Compound	Symmetry	System	Theory	Remark	Calculated electronic band gap [eV]	observed
Cu2GaAlO4	P-3m1	(11-20) surface, 5.8 Å film	DFT-PBEsol	-	1.0	bulk CuAl0.5Ga0.5O2 (alloy, R-3m): band gap 2.84 eV (optical absorption)
orthorhombic germanium(II) selenide	-	2D sheet, 4 layers	HSE06@PBE	-	1.3	GeSe (Pnma): band gap 1.26 eV (nanostructure, 4 layers, diffuse reflectance)
CsAg2I3	Cmcm	-	DFT-PBEsol	-	2.2	-
ZrSnS4	Imma	-	HSE06@PBE	-	1.2	-
monoclinic PbSnSi₄C₅Ge	Cm, #8	-	DFT-r2SCAN	-	0.0	-
monoclinic chromium phosphorus tetrasulfide	C2/m, #12	2D sheet, 1 layer	DFT (LDA)	-	0.6	bulk CrPS4 (C2/m): optical gap 1.4 eV (optical absorption edge)
scandium monoselenide	-	slab model of the (001) surface, about 8 Å thick, with Pb for the outermost Sc	DFT-PBE	-	0.0	-
orthorhombic InSc₃YN₅	Imm2, #44	(010) slab, 9.2 Å film	DFT-r2SCAN	-	1.1	-
beta-Si3N4	P63/m	-	HSE06@PBE	-	5.8	Si3N4 (cubic spinel, Fd-3m): band gap 4.8 eV (powder, soft X-ray absorption and emission spectroscopy)
NiO	Fm-3m	-	LDA (VWN)	not the ground state	0.0	band gap 4.3 eV (rocksalt (cubic))
zinc-blende gallium mononitride	F-43m, #216	-	GW (G0W0@PBE)	-	2.9	band gap 3.27 eV (zincblende, direct)
chalcopyrite AgInS2	I-42d	(110) surface, 6.3 Å film	HSE06@PBE	-	2.5	bulk AgInS2 (chalcopyrite, I-42d): band gap 1.87 eV (direct)
SnO	Pmn21	sheet, 1 layer	rev-vdW-DF2	-	2.6	SnO (P4/nmm): optical gap 4.2 eV (nanostructure, 1 layer, electron energy-loss onset)
In2O3	Pbcn	(100) surface, 15.9 Å film	HSE06@PBE	-	2.2	bulk In2O3 (cubic bixbyite, Ia-3): band gap 2.9 eV (indirect)
rhombohedral LaAlO3	R-3c	-	GW (G0W0@PBE)	-	5.9	band gap 5.6 eV (single crystal, optical measurement)
wurtzite cadmium monosulfide	-	(11-20) slab, 8.3 Å film	DFT-PBEsol	-	1.9	bulk CdS (wurtzite, P63mc): band gap 2.5 eV
monoclinic Sn₂S₃Se	Pm, #6	2D sheet, 4 layers	DFT-HSE06	-	1.5	-
orthorhombic MoWO₆	Pmc2₁, #26	2D sheet, 2 layers	HSE06@PBE	-	2.3	-
rhombohedral InHg	R-3m, #166	-	PBE+D3	-	0.0	band gap 0 eV (a metal, no gap)
tetragonal GaAlIn₂Sb₄	I-42m, #121	-	PBE0	-	1.6	-
hexagonal PtLi₂	P6/mmm, #191	(11-20) slab, 12.5 Å film	DFT-r2SCAN	-	0.0	-
monoclinic molybdenum dioxydibromide	Cc, #9	2D sheet, 1 layer	rev-vdW-DF2	-	1.1	-
rhombohedral TaGaC₂	R3m, #160	(11-20) slab, 8.6 Å film	DFT-PBEsol	-	0.6	-
rhombohedral AuInSb₂	R3m, #160	(11-20) slab, 4.5 Å film	DFT-PBEsol	-	0.0	-